Y3Pd2Mg (P4/mmm, tetragonal) was studied in SevenNet-l3i5 (machine-learned potential), where its volume equals 23.6 Å³ per atom.

zinc telluride (P-1, triclinic) was studied in PET-OMAD-S+D3(BJ) (machine-learned potential), where its volume equals 32.2 Å³ per atom. Measurements on ZnTe (F-43m) find a volume of 28.22 Å³/atom (diffraction).